Simulation summary

| Compound | Symmetry | Case | Theory | Remark | Result | observed |
|---|---|---|---|---|---|---|
| AlGa₄N₃P₂ | R3m, No. 160 | (112̄0) facet, 3.4 Å thin film | MACE-MPA-0 (machine-learned potential) | - | surface energy σ 0.52 J m-2 | - |
| HfMo2TiO8 | P2/m | - | SevenNet-0 (machine-learned potential) | - | volume 11.9 Å³ per atom | - |
| Mo₂W₂Ta | C2/m, No. 12 | (100) facet, 19.4 Å thin film | LDA | - | DOS near EF (about ±0.2 eV) 0.624 states/eV per atom | - |
| Nb₂N₃ | P3̄m1, No. 164 | (101̄0) facet, 7.8 Å thin film | LDA | doubtful: it includes the strain energy of another functional's geometry | surface energy σ 2.58 J m-2 | - |
| Mg₄H₂O₅ | P3̄m1, No. 164 | freestanding sheet, thickness of 2 layers | r2SCAN+rVV10 | - | VBM depth below vacuum 3.88 eV | - |
| Hf₂SrPbO₆ | P4/mmm, No. 123 | - | r²SCAN | - | calculated VBM–CBM gap 3.54 eV | - |
| delta′-niobium nitride | - | (112̄0) facet, 8.9 Å thin film | PBEsol | - | average nearest-neighbor distance 2.106 Å; film thickness (nucleus to nucleus) 7.346 Å; shortest interatomic contact 2.014 Å | - |
| ReSSe | P1̄, No. 2 | - | PBE+D3(BJ) | - | a-axis lattice constant 6.455 Å; lattice parameter b 6.556 Å; cell parameter along the c axis 6.924 Å; density 8.700 g/cm^3; average nearest-neighbor distance 2.412 Å; average layer spacing d_avg 6.094 Å | - |
| AgCu₃Mg₂ | R3̄m, No. 166 | - | WC | - | DOS near EF (about ±0.4 eV) 0.393 states/eV per atom | - |
| Mo3Sb7 | Im-3m | As substituting for Sb (4-fold site), 7.14% As | LAK | doubtful | DOS near EF (about ±0.4 eV) 0.673 states/eV per atom | - |
| GaB₂As₃ | Cm, No. 8 | neutral As vacancy (3-fold site), 30-atom supercell, elemental reference states | MS2 | doubtful: it includes the strain energy of another functional's geometry | E_f 2.74 eV | - |
| In₂AlSc₃N₆ | P31m, No. 157 | neutral Sc vacancy, simulation box of 36 atoms | PBEsol | - | net spin magnetisation per cell 3 μ_B; largest atomic spin magnetic moment 0.482 μ_B | - |
| AlAuSe₂ | Pmn2₁, No. 31 | freestanding sheet, thickness of 3 layers | HSE06@PBE | - | calculated min. direct gap 1.114 eV | - |
| orthorhombic BaCl2 | Pnma | - | PBE | - | a-axis lattice constant 7.966 Å; lattice parameter b 4.810 Å; cell parameter along the c axis 9.534 Å; density 3.787 g/cm^3; average nearest-neighbor distance 3.140 Å; shortest interatomic contact 3.109 Å | a = 7.878, b = 4.731, c = 9.415 Å (diffraction, on the paper's own axes), density 3.9 g/cm³ (given as relative density) |
| Ga₂CO | P3m1, No. 156 | P dopant on a C site, site fraction 1/9 | PBEsol | - | DOS near EF (about ±0.4 eV) 0.101 states/eV per atom | - |
| NiCoHfSi₂ | C2/m, No. 12 | - | r²SCAN | - | shortest interatomic contact 2.226 Å | - |
| BiScSTe2 | - | Zn substituting for Sc in a sheet, 25% Zn | r²SCAN | doubtful: the moment doesn't fit the electron count, so bands are partly filled on this k-mesh | net spin magnetisation per cell 0.556 μ_B; largest atomic spin magnetic moment 0.080 μ_B | - |
| InAu₃ | Pmmn, No. 59 | (100) facet, 9.4 Å thin film | r²SCAN | - | workfunction 4.85 eV | - |
| orthorhombic germanium monosulfide | - | freestanding sheet, thickness of 2 layers | PBE | - | directional harmonic mean hole mass ⟨1/mh*⟩⁻¹ 1.328 m_0 | - |
| CaZn2AsSb | P3m1 | neutral Zn vacancy (4-fold site), 30-atom cell | PBEsol | - | DOS near EF (about ±0.4 eV) 0.171 states/eV per atom | - |
| Ba2ZrTiO6 | Fm-3m | - | rigid-ion Morse (force field) | - | volume 13.7 Å³ per atom | - |
| Ni₂Fe₅ | C2/m, No. 12 | (100) facet, 8.2 Å thin film | PBE | - | workfunction 4.26 eV | - |
| ordered Zr₀.₂₅Ti₀.₇₅Si | Pm, No. 6 | neutral Zr antisite on the Ti site (site 2 of 3), 32-atom supercell, elemental reference states | PBEsol | - | E_f -0.08 eV | - |
| SnHfS₄ | I4̄m2, No. 119 | - | r²SCAN | - | volume 25.3 Å³ per atom | - |
| iron(II) sulfide | P4/nmm, No. 129 | freestanding sheet, number of layers: 1 | LDA | - | DOS near EF (about ±0.2 eV) 0.515 states/eV per atom | - |
| technetium | - | thin (0001)-oriented layer, approximately 9 Å thick | PBE | - | DOS near EF (about ±0.2 eV) 0.727 states/eV per atom | - |
| ScAlO3 | C2/m | (001) surface, 19.2 Å film | SevenNet-0 (machine-learned potential) | - | surface energy σ 0.89 J m-2 | - |
| tantalum tetratelluride | P4/mcc, No. 124 | (110) facet, 14.1 Å thin film | PBEsol | - | workfunction 3.98 eV | - |
| HfZr₂SiO₈ | Cmm2, No. 35 | - | HSE06 | - | calculated largest energy gap near the Fermi level 4.144 eV; calculated energy gap between occupied and unoccupied states 4.144 eV | - |
| AlGaScN₃ | P3m1, No. 156 | (112̄0) facet, 4.6 Å thin film | PBE | - | average nearest-neighbor distance 1.983 Å; film thickness (nucleus to nucleus) 3.200 Å; shortest interatomic contact 1.916 Å | - |
| pyrargyrite (silver thioantimonite) | R3c, No. 161 | As dopant on a Sb site, site fraction 1/6 | PET-OMat-S (machine-learned potential) | - | substitutional energy 0.28 eV | - |
| CsSrBr2Cl | Pm | - | PBEsol | - | vt (polycrystal) 1.367 km s⁻¹; elastic Debye temperature θD 134.2 K | - |